DFT results

pyrite-type RuO2, substitutional palladium impurity at the ruthenium site (Pd_{Ru}), 1 in every 8 substituted by BEEF-vdW => density of states N(E) averaged over approximately EF ± 0.4 eV 0.528 states/eV per atom
InPd2Hf, thin (110)-oriented layer, film thickness ~10 Å by PBEsol => density of states N(E) averaged over approximately EF ± 0.2 eV 0.544 states/eV per atom
YbSi3 (space group I4/mmm, No. 139), neutral hydrogen interstitial defect (H_{i}), Yb-rich case, periodic cell with 64 atoms by HSE06 (remark: doubtful: it includes the strain energy of another functional's geometry) => energy of formation 1.0 eV
Zn2V3O8 (space group C2/m) by r2SCAN+D3(BJ)-ATM => largest on-site spin moment 1.007 μ_B
Ni5PdCo2 (space group Pbam, No. 55) by PBEsol => density of states N(E) averaged over approximately EF ± 0.4 eV 1.367 states/eV per atom, spin polarization P close to the Fermi level -73.52 %, largest on-site spin moment 1.767 μ_B
Al5N4P (space group I-4m2, No. 119), neutral nitrogen monovacancy (V_{N}) (site 1 of 2), 50-atom supercell, elemental reference states by PBEsol => energy of formation 4.6 eV
AgCuTh2As2O2 (space group P-4m2, No. 115) by PBEsol => density of states N(E) averaged over approximately EF ± 0.4 eV 0.045 states/eV per atom, ΔE_mix vs. P4/nmm ThCuAsO and P4/nmm ThAgAsO 22.15 meV/atom
Bi2SrLi4 (space group R-3m, No. 166) by HSE12 => calculated bandgap 1.1 eV
ordered CuAlS0.5Te1.5 (space group C2, No. 5), substitutional phosphorus impurity at the sulfur site (P_{S}), 1 in every 4 substituted by HSE06 (remark: doubtful: it includes the strain energy of another functional's geometry) => substitution energy 1.8 eV
ordered In0.5Ga0.5AlO3 (space group C2/c, No. 15), (001) surface, d_slab = 10.4 Å by r2SCAN+D3(BJ)-ATM => γ_surf 1.3 J/m2
FeNi, thin (110)-oriented layer, ~10 Å slab cut parallel to the {110} planes of the cubic parent structure by vdW-DF-cx => density of states N(E) averaged over approximately EF ± 0.2 eV 1.077 states/eV per atom, spin polarization P close to the Fermi level -67.87 %, largest on-site spin moment 3.051 μ_B
4H-SnS2 (space group P6_3mc, No. 186), substitutional palladium impurity at the tin site (Pd_{Sn}), 1 in every 8 substituted by HSE06 => calculated maximum gap around the Fermi energy 1.780 eV, calculated HOMO-LUMO gap 1.780 eV [experiment: undoped SnS2 (4-layer polytype, P63mc): band gap = 2.22 eV (optical absorption)]